Calculated properties

| compound | space group | system | method | remark | E_f [eV/atom] | experiment |
|---|---|---|---|---|---|---|
| CoPdSb₄ | P2₁/c | - | MACE-MPA-0 (machine-learned potential) | - | -0.23 | - |
| ordered Al₀.₂₅Ga₁.₇₅GeO₅ | P2 | - | r²SCAN | - | -2.10 | - |
| FeIrSi₂Y | I4̄m2 | - | N12 | doubtful: it includes the strain energy of another functional's geometry | -1.08 | - |
| GeInN₂Zr₄ | P6̄m2 | - | MACE-MPA-0 (machine-learned potential) | - | -1.13 | - |
| MoNb₃NiTi | I4/mmm | - | SOGGA | - | -0.12 | - |
| Hg₄Pd₃Zr | I4/mmm | - | MACE-MPA-0 (machine-learned potential) | - | -0.09 | - |
| RaI2Br2 | P1 | - | PBEsol | - | -1.40 | - |
| Ba₂CuIrO₆ | I4/m | - | r²SCAN | doubtful: it includes the strain energy of another functional's geometry | -1.74 | - |
| CuInS₂ | Pnma | - | PET-OMAD-S (machine-learned potential) | - | -0.45 | CuInS2 (I-42d): formation enthalpy = -221.7 kJ/mol, or -0.5744 eV/atom |
| IS₂SbSr | P2₁/m | - | SevenNet-0 (machine-learned potential) | - | -1.13 | - |
| Ag₃Ga₂Zn₃ | C2/m | - | PET-OMAD-S (machine-learned potential) | doubtful: it relaxed to a cell whose proportions differ from the given one's by over 8% | -0.03 | - |
| CsRbH2Br3Cl | C2 | - | SCAN+rVV10 | - | -1.35 | - |
| Fe₄Hf₅Mn | P4/mmm | - | HSE06 | doubtful: it includes the strain energy of another functional's geometry | 0.17 | - |
| PtSe₈SnV₂ | C2/m | isolated sheet, 1 layer | LDA | doubtful: it includes the strain energy of another functional's geometry | -0.33 | - |
| AuCuNi₃Sn₂ | Cm | - | r²SCAN | - | 0.05 | - |
| As₂Au₄Ba | C2/m | - | PET-OMat-S (machine-learned potential) | - | -0.34 | - |
| AgAu₃Sn | C2/c | - | LDA | doubtful: it includes the strain energy of another functional's geometry | -0.08 | - |
| BCFe₃Ho | P6₃/mmc | - | PET-OMat-S (machine-learned potential) | - | -0.24 | - |
| Al₅CoNiRu₃ | P4mm | - | BEEF-vdW | doubtful: it includes the strain energy of another functional's geometry | -0.66 | - |
| SSbSc₂ | R3̄m | - | r²SCAN | - | -1.58 | - |
| Pd2Au2AgCu2 | C2/m | - | BEEF-vdW | - | -0.09 | - |
| ordered Ga₀.₇₅Al₀.₂₅As₀.₅Sb₀.₅ | Amm2 | - | MACE-MPA-0+D3(BJ) (machine-learned potential) | - | -0.20 | - |
| BeHg₃S₂Te₂ | Amm2 | - | PET-OMat-S (machine-learned potential) | - | -0.16 | - |
| Ge2SnF8 | C2/m | - | rSCAN | doubtful: it includes the strain energy of another functional's geometry | -2.44 | - |